DFT results

formula, symmetry, case, theory, remark, result, observed
tetragonal platinum manganese, P4/mmm, -, "MACE-MPA-0 (a learned potential that was trained on PBE), at its own relaxed structure and not DFT's", -, E_form -0.4 eV atom⁻¹, -
cubic nickel oxide, Fm-3m, -, revTPSS, -, cell volume per atom 9 Å^3/atom, volume 9.11 Å³/atom (diffraction)
C14 Laves phase TaFe2, -, -, r2SCAN meta-GGA, -, magnetization M 1.4 Bohr magnetons per atom, -
B2 HoRh, -, -, vdW-DF3-opt2, -, E_form -0.9 eV atom⁻¹, "formation enthalpy -174 kJ/mol (298 K, high temperature calorimetry)"
scheelite calcium tungstate, -, -, BLYP, -, E_form -2.8 eV atom⁻¹, "formation enthalpy -1645.2 kJ/mol (single crystal, 298 K)"
orthorhombic Tb4GaSbS9, Aea2, on the r2SCAN structure, HSE06 hybrid DFT, 4f levels left out, calculated electronic band gap 3.1 eV, band gap 2.44 eV (orthorhombic)
D023 zirconium trialuminide, I4/mmm, -, rVV10, -, cell volume per atom 18 Å^3/atom, volume 17.26 Å³/atom (diffraction)
orthorhombic AgVO2(IO3)2, Pccn, -, DFT (PBEsol), -, cell volume per atom 14 Å^3/atom, -
tetragonal Hf2Au, I4/mmm, -, PBE+D3, -, lattice parameter along the a axis 3.215 Å; c-axis length 11.621 Å, "a = 3.231, c = 11.606 Å (C11b)"
Ruddlesden-Popper Ba3Zr2S7, P4_2/mnm, -, DFT (PBEsol), -, E_form -1.9 eV atom⁻¹, -
aluminum, -, -, RPBE, -, incompressibility 76 GPa, bulk modulus 75.2 GPa
NASICON-type RbTi2(PO4)3, -, -, rVV10, -, polycrystalline shear modulus G 56.4 GPa; isotropic Young's modulus 146 GPa; effective isotropic Poisson ratio 0.290; C11 161 GPa; C12 66.2 GPa; C13 99.2 GPa, -
trigonal cesium antimony bromide, P-3m1, -, HSE06+D3, -, E_form -1.3 eV atom⁻¹, -
berthierite (FeSb2S4), Pnma, -, r2SCAN+D3, D3 may have made this false, calculated direct band gap 0.67 eV, -
monoclinic tantalum pentachloride, C2/m, -, r2SCAN meta-GGA, -, cell volume per atom 29 Å^3/atom, "volume 26.38 Å³/atom (193 K, diffraction)"
2H-molybdenum diselenide, -, -, "MS2, Reuss's bound, as under hydrostatic pressure", -, incompressibility 11 GPa, "bulk modulus 45.7 GPa (2H, high-pressure X-ray diffraction)"
α-ThSi2-type lanthanum disilicide, -, -, MS2, -, lattice parameter along the a axis 4.338 Å; c-axis length 13.554 Å, "a = 4.272, c = 13.72 Å (ThSi2 type)"
monoclinic K2Sn2S5, C2/c, -, "HSE06, corrected for spin-orbit coupling", -, calculated electronic band gap 2.4 eV, band gap 2.36 eV (monoclinic)
orthorhombic CsTmCdTe3, Cmcm, -, HSE06 hybrid DFT, 4f levels left out, calculated direct band gap 2.30 eV, band gap 2.01 eV (orthorhombic)
Tl2O3, Ia-3, -, revTPSS, -, E_form -0.7 eV atom⁻¹, "formation enthalpy -390.6 kJ/mol, or -0.8097 eV/atom (298 K)"
cubanite (CuFe2S3), -, -, DFT (PBEsol), it relaxed far from the starting structure, cell volume per atom 15 Å^3/atom, volume 18.65 Å³/atom (diffraction)
triclinic Rb2In2(Te4O10)(TeO3)2, P-1, -, DFT (PBEsol), -, E_form -1.3 eV atom⁻¹, -
spinel MnV2O4, -, -, revPBE, -, polycrystalline shear modulus G 31.0 GPa; isotropic Young's modulus 87.3 GPa; effective isotropic Poisson ratio 0.408; C11 185 GPa; C12 146 GPa; C13 146 GPa, -
Heusler Pd2ZrAl, Fm-3m, -, HSEsol, -, lattice parameter along the a axis 6.370 Å, "a = 6.394 Å (polycrystal, powder X-ray diffraction)"